* Fe4CoPd5 (P4/mmm): LDA net spin moment 1.47 μ_B/atom
* CrN2V2W (No. 99), using the Nb2WCrN2 cell parameters: PBE (remark: doubtful) electronic density of states near the Fermi level (within about 0.2 eV) 0.687 states/eV per atom
* O2Sc2Te (No. 139): PBEsol (remark: without LO-TO splitting) highest optical phonon frequency at Γ 558 cm⁻¹
* CoCO3 (R-3c), +3% uniaxial strain along [0001]: r²SCAN net spin moment 0.00 μ_B/atom
* Ag5Sn2Zr (No. 25), +2% biaxial (100) strain at constant perpendicular cell length: PET-OMAD-S (machine-learned potential) (remark: doubtful: it relaxed to a cell whose proportions differ from the given one's by over 8%) strain-induced change in total energy 9.504 meV atom⁻¹, mean biaxial stress (tension positive) 3.830 GPa
* CuAu-ordered GaAlAs2 (P-4m2), +2% uniaxial strain along [001], other dimensions held: PET-OMat-S (machine-learned potential) (remark: without LO-TO splitting) highest optical phonon frequency at Γ 352 cm⁻¹
* InBNSb (R3m): SCAN electronic density of states near the Fermi level (within about 0.2 eV) 0.115 states/eV per atom
* GeN2OSi (No. 4): PBE calculated lowest direct band-gap energy E_dir 3.582 eV
* hafnium germanate (No. 65), uniaxial [010] strain of +0.75%: PBE average volume per atom 11.3 Å3/atom [observed: unstrained HfGeO4 (I41/a): volume = 10.34 Å³/atom (diffraction)]
* AgAs2CuS2 (No. 26), uniaxial [100] strain of -0.8%: PBEsol longest center-to-vertex distance in the Cu coordination polyhedron 2.409 Å, ⟨ε⊥⟩ 0.261 %
* Ge2S5Sc2 (No. 164): LDA average electron effective mass 0.36 m₀
* VRuSi (P-62m): vdW-DF-C09 (remark: doubtful: it includes the strain energy of another functional's geometry) E_f -0.45 eV atom⁻¹